In the lab, Hf3N4 (phase not stated) shows a bulk modulus of 227 GPa.
Task: estimate the r2SCAN result for spinel trihafnium tetranitride.
Answer: band gap pressure coefficient -7.7 meV/GPa, theoretical V(dE_g/dV) 1.78 eV, theoretical rate of change of the minimum vertical gap with the natural logarithm of volume 1.60 eV and bulk modulus 230 GPa

Q: What does r2SCAN give for Al<sub>2</sub>BaGeO<sub>6</sub> [No. 15]?
A: The band gap pressure coefficient is 61.3 meV/GPa, the theoretical V(dE_g/dV) is -1.61 eV, the theoretical rate of change of the minimum vertical gap with the natural logarithm of volume is -2.01 eV and the bulk modulus is 26.2 GPa.

Q: What does r2SCAN give for La5Ta2O12 [C2/m]?
A: The band gap pressure coefficient is -6.5 meV/GPa, the theoretical V(dE_g/dV) is 0.92 eV, the theoretical rate of change of the minimum vertical gap with the natural logarithm of volume is 0.95 eV, the volume scaling exponent of the magnetic moment is 0.84 and the bulk modulus is 142 GPa.

Q: What does r2SCAN+rVV10 give for C<sub>20</sub>H<sub>20</sub>N<sub>6</sub>NiO<sub>10</sub> [No. 2]?
A: The band gap pressure coefficient is -97.8 meV/GPa, the theoretical V(dE_g/dV) is 1.76 eV, the theoretical rate of change of the minimum vertical gap with the natural logarithm of volume is 1.56 eV and the bulk modulus is 18.0 GPa.

Q: What does r2SCAN+rVV10 give for Cs<sub>4</sub>P<sub>2</sub>Se<sub>9</sub> [No. 15]?
A: The band gap pressure coefficient is -31.1 meV/GPa, the theoretical V(dE_g/dV) is 0.45 eV, the theoretical rate of change of the minimum vertical gap with the natural logarithm of volume is 0.45 eV and the bulk modulus is 14.5 GPa.

Q: What does r2SCAN give for Mg3SiO4F2 [Pnma]?
A: The band gap pressure coefficient is 61.9 meV/GPa, the theoretical V(dE_g/dV) is -7.53 eV, the theoretical rate of change of the minimum vertical gap with the natural logarithm of volume is -7.53 eV and the bulk modulus is 122 GPa.

Q: What does r2SCAN give for SnMgAg<sub>2</sub>S<sub>4</sub> [No. 111]?
A: The band gap pressure coefficient is 20.9 meV/GPa, the theoretical V(dE_g/dV) is -1.20 eV, the theoretical rate of change of the minimum vertical gap with the natural logarithm of volume is -1.20 eV and the bulk modulus is 57.4 GPa.

Task: estimate the r2SCAN result for CuYCaSe<sub>3</sub> [No. 11].
Answer: band gap pressure coefficient -28.4 meV/GPa, theoretical V(dE_g/dV) 1.50 eV, theoretical rate of change of the minimum vertical gap with the natural logarithm of volume 1.10 eV and bulk modulus 53.0 GPa

Q: What does r2SCAN+rVV10 give for C<sub>14</sub>H<sub>12</sub>CdN<sub>8</sub>S<sub>2</sub> [No. 15]?
A: The band gap pressure coefficient is -3.8 meV/GPa, the theoretical V(dE_g/dV) is 0.06 eV, the theoretical rate of change of the minimum vertical gap with the natural logarithm of volume is 0.10 eV and the bulk modulus is 16.2 GPa.

Q: What does r2SCAN give for Mg2RuH4 [Cmcm]?
A: The band gap pressure coefficient is -0.5 meV/GPa, the theoretical V(dE_g/dV) is 0.04 eV, the theoretical rate of change of the minimum vertical gap with the natural logarithm of volume is -0.94 eV and the bulk modulus is 69.9 GPa.

As measured, TiS2 (P-3m1) has a bulk modulus of 45.9 GPa (by x-ray diffraction under pressure).
Q: What does r2SCAN+rVV10 give for titanium disulphide [No. 194]?
A: The band gap pressure coefficient is -92.9 meV/GPa, the theoretical V(dE_g/dV) is 2.27 eV, the theoretical rate of change of the minimum vertical gap with the natural logarithm of volume is 0.38 eV and the bulk modulus is 24.4 GPa.

Q: What does r2SCAN give for WLu<sub>2</sub>O<sub>6</sub> [No. 13]?
A: The band gap pressure coefficient is 2.9 meV/GPa, the theoretical V(dE_g/dV) is -0.51 eV, the theoretical rate of change of the minimum vertical gap with the natural logarithm of volume is -0.48 eV and the bulk modulus is 178 GPa.